First-principles data

At the PBEsol level, Ti2Co3Ag2 in R3m shows a theoretical band gap of 0.00 eV.
At the r²SCAN level, Ca2N2Br in C2/c (-0.5% biaxial strain in the (010) plane) shows a theoretical band gap of 0.00 eV.
According to HSE06, ordered In0.5Ga0.5P in P3m1 has a theoretical band gap of 1.45 eV. Experimentally, In0.5Ga0.5P (alloy, F-43m) has a band gap of 1.9 eV (295 K).
At the rSCAN level, Ca2AuO2Cl in R-3m (-1% biaxial strain in the (0001) plane) shows a theoretical band gap of 3.41 eV.
According to LAK, In5GaAs3Sb3 in Pmm2 (+3.6% uniaxial strain along [100]) has a theoretical band gap of 0.19 eV.
At the rev-vdW-DF2 level, Sn3TiSSe7 in P3m1 (remark: doubtful: the gap is so narrow that the bands may be crossed or inverted) shows a theoretical band gap of 0.05 eV.
According to HSE06, Cu4Sc3 in I4/mmm (+0.8% biaxial strain in the (001) plane) has a theoretical band gap of 0.00 eV.
At the AM05 level, ZrHf2GeO8 in I-42m shows a theoretical band gap of 4.31 eV.
At the HSE06 level, FeCaOSe in P21 shows a theoretical band gap of 2.95 eV. Experimentally, FeCaOSe (Pnma) has an optical gap of 1.83 eV (taking the gap as indirect, at room temperature, by optical absorption, on a single crystal).
According to HSE06+D3(BJ), C2N4O4S3 in C2/c has a theoretical band gap of 2.63 eV.
According to LDA, ScCa2SbO6 in P4/mmm has a theoretical band gap of 1.58 eV.
According to HSE06, GaRu2Mn in R-3m (+1.5% biaxial strain in the (10-10) plane) has a theoretical band gap of 0.00 eV.